Calculated properties

1. antimony selenoiodide (space group P3m1): HSE06 calculated least direct gap 1.67 eV
2. H6 K2 Os1 Sn1 (space group Fm-3m): HSE06 calculated least direct gap 1.81 eV
3. Cd3 Ni4 O8 (space group R-3m): r2SCAN calculated least direct gap 0.92 eV
4. B3Se4S (space group P21/c): HSE06 calculated least direct gap 2.62 eV
5. Cs1 Te4 Tl1 Y2 (space group P6_3/mmc): HSE06 calculated least direct gap 2.38 eV
6. Cs1 Lu1 O4 Rb1 Y1 (space group Pmm2): HSE06 calculated least direct gap 4.35 eV
7. ellisite (Tl3AsS3) (space group R3m): r²SCANh calculated least direct gap 1.92 eV, calculated band gap with spin-orbit coupling 1.75 eV, density 6.68 g/cm³, energy above competing phases 5 meV/atom [experiment: density 7.18 g/cm³ (ellisite, calculated from X-ray cell)]
8. Ge1 Hf1 Te4 (space group Cmc2_1): HSE06 calculated least direct gap 0.92 eV
9. ScSbO3 (space group R-3): r²SCAN+D4 calculated least direct gap 4.11 eV
10. La2 S5 Sn1 (space group Pbam): HSE06 calculated least direct gap 0.74 eV
11. CsLiSO3·2H2O (space group Cm): HSE06 calculated least direct gap 6.38 eV
12. mercuric fluoride (space group P4/nmm): HSE06 calculated least direct gap 3.21 eV
13. NaAgTe (space group F-43m): HSE06 calculated least direct gap 1.44 eV
14. Br3 Sr2 (space group R3): HSEsol calculated least direct gap 1.50 eV, density 3.73 g/cm³, energy above competing phases 82 meV/atom
15. cubic Rb3Bi (space group Fm-3m): HSE06 calculated least direct gap 0.77 eV
16. Cl5 Cs2 Nb1 O1 (space group I4mm): r²SCANh calculated least direct gap 3.29 eV, density 3.34 g/cm³, energy above competing phases -26 meV/atom
17. I2 Lu4 O5 (space group P-4m2): HSE06 calculated least direct gap 2.89 eV
18. Cl1 I3 Pt1 (space group Cc): HSE06 calculated least direct gap 1.34 eV
19. CdMnS2 (space group R3m): r²SCAN+rVV10 calculated least direct gap 1.90 eV
20. H2 K4 Mn3 O6 (space group C2): r2SCAN calculated least direct gap 1.12 eV
21. N2S3O (space group Cc): HSE06 calculated least direct gap 3.17 eV
22. hexagonal barium titanium sulfide (space group P6_3/mmc): HSE06 calculated least direct gap 0.14 eV [experiment: band gap 0.27 eV (lowest infrared absorption edge)]
23. Ca1 La1 O4 Y1 (space group Cmc2_1): r2SCAN calculated least direct gap 3.68 eV
24. β-Cu2P2O7 (space group C2/m): PBE calculated least direct gap 1.00 eV